| compound | space group | system | functional | remark | result | experiment |
|---|---|---|---|---|---|---|
| (10-10)-oriented Au2CuSn3 surface | P-3m1, #164 | 11.1 Å thick layer | DFT-PBEsol | - | work function Φ 4.39 eV | - |
| Cu | Fm-3m | (311) surface, 4.3 Å film | PET-MAD-S 1.6 (machine-learned potential) | - | surface formation energy 1.87 J/m2 | Cu (Fm-3m): mean surface energy 1.65 J/m² (solid-vapour) |
| InAlPAs | Pmm2, #25 | Si_P, substitution level 1/8 | DFT-PBE | doubtful: it includes the strain energy of another functional's geometry | ΔE_sub 1.95 eV | - |
| Ca3VCAs2 | P-6m2, #187 | neutral As_C, 28 atoms/cell | DFT-PBE | - | electronic DOS in a window of about ±0.4 eV centered on the Fermi energy 0.653 states/eV per atom; degree of spin polarisation around E_F 16.12 %; total magnetic moment per cell 6.89 μ_B; largest atomic spin magnetic moment 1.319 μ_B | - |
| MgTa2O6 | P42/mnm | - | DFT-PBEsol | - | V/N 11.4 Å3/atom | volume 11.38 Å³/atom (diffraction) |
| HgBa2CuO4 | P4/mmm | neutral O interstitial, 32-atom cell | DFT-PBEsol | doubtful | electronic DOS in a window of about ±0.4 eV centered on the Fermi energy 0.348 states/eV per atom | - |
| GePbCSn | R3m, #160 | Ga_Ge, 25% Ga doping | rev-vdW-DF2 | - | unit cell dimension a 4.015 Å; lattice constant c 20.74 Å; average distance from the dopant site to its 4 nearest neighbors 2.641 Å; relative change in volume per atom -0.469 % | - |
| zincblende indium monophosphide | - | - | DFT-PBEsol | - | G_VRH 32.75 GPa; isotropic Young's modulus in the Voigt–Reuss–Hill (VRH) scheme 84.64 GPa; elastic stiffness constant C11 96.24 GPa; elastic stiffness constant C12 53.83 GPa; elastic stiffness constant C44 43.82 GPa; ν_VRH 0.292 | shear modulus 34.3 GPa (isotropic average of measured elastic constants), Young's modulus 95 GPa (polycrystal), C11 102.2 GPa (zinc blende, 300 K), C12 57.6 GPa (cubic ZnS structure), C44 45.6 GPa, Poisson's ratio 0.37 (zincblende, single crystal, 300 K, stress and strain within (111) plane, derived from measured elastic constants, ultrasound velocity) |